Computed values

compound & space group & theory & remark & result & experiment \\
\hline
PbS & P$\bar{1}$ & DFT-HSE06 & - & computed least direct gap 1.82 eV & PbS (rocksalt, Fm-3m): smallest direct gap 0.41 eV (300 K) \\
VO(AsO$_4$)·3H$_2$O & P$\bar{4}$ & r2SCAN+rVV10 & - & computed band gap 2.5 eV & - \\
NiTa & P4/nmm & DFT-r2SCAN & - & net moment 0.0 μB/atom & - \\
Te4O9 & R-3 & r2SCAN+rVV10 & - & volume 14 Å³/atom & volume 13.97 Å³/atom (diffraction) \\
Ca$_5$TeSe$_4$ & R$\bar{3}$m & r2SCAN+rVV10 & - & net moment 0.0 μB/atom & - \\
WTa$_{27}$CdSi$_8$N$_{40}$ & R3m & DFT-r2SCAN & - & volume 11 Å³/atom & - \\
(01$\bar{1}$2) Al$_4$Zn surface & R$\bar{3}$m & DFT-r2SCAN & - & surface energy 1.0 J/m2 & - \\
Pt$_6$Ni$_3$Ti$_7$N$_3$ & Pm$\bar{3}$m & DFT-PBEsol & - & volume 13 Å³/atom & - \\
(001) BiAgS$_2$ surface & P4/mmm & r2SCAN+rVV10 & perhaps lowered by a distortion & surface energy 0.4 J/m2 & - \\
FrAt & Pm$\bar{3}$m & r2SCAN+rVV10 & - & shear modulus 8 GPa; Young's modulus 20 GPa & - \\
Ga$_2$Ca$_3$Te$_2$O$_{12}$ & P1 & DFT-r2SCAN & - & bulk modulus 159 GPa & - \\
ZrMgS$_3$ & R$\bar{3}$ & r2SCAN+rVV10 & - & density 3.37 g/cm³; energy above competing phases 34 meV/atom; cohesive energy 5.11 eV/atom & - \\
Nb3Sb2 & I4/mmm & DFT-r2SCAN & - & bulk modulus 68 GPa & - \\
ZrPbO$_4$ & P2$_1$ & DFT-r2SCAN & - & energy of formation -2.3 eV/atom & - \\
Sn$_8$ZnSrBa$_6$O$_{24}$ & Amm2 & r2SCANh & - & energy of formation -2.3 eV/atom & - \\
(0001) Pt$_7$Ni$_9$ surface & R$\bar{3}$m & DFT-r2SCAN & on the Ni3Pt side of (0001), O next to Ni, H to Pt & barrier to splitting adsorbed H2O in r2SCAN 0.39 eV; transition-state energy for splitting H2O in r2SCAN -0.18 eV; energy of H2O's fragments side by side in r2SCAN -1.54 eV & - \\